Computed values

At the HSE level, CdMg4S5 [R3m] shows a calculated E_gap of 3.3 eV.
Experiment gives CN2Zn (I-42d) a band gap of 4.32 eV (indirect gap). According to DD-RSH-CAM with spin-orbit coupling, CN2Zn [I-4m2] has a calculated E_gap of 5.7 eV.